Q: What does r2SCAN+rVV10 give for rhombohedral ZnGaInO4 (R3m) (-1.6% biaxial strain in the (0001) plane)?
A: The calculated electronic band gap is 1.75 eV.
Measurements on unstrained ZnGaInO4 (R-3m) find a band gap of 3.27 eV (powder, optical gap).

Q: What does PBE+U give for NaCoZr2H11 (C2/m)?
A: The density of states within about 0.4 eV of the Fermi energy is 0.178 states/eV per atom.

Q: What does PBEsol give for SiGe (P3m1) (+1.5% biaxial strain in the (11-20) plane)?
A: The volume is 21.9 Å³ per atom.

Task: estimate the PBEsol result for monoclinic Ge5SiN8 (Pm) (-2.4% biaxial strain in the (001) plane).
Answer: volume 11.7 Å³ per atom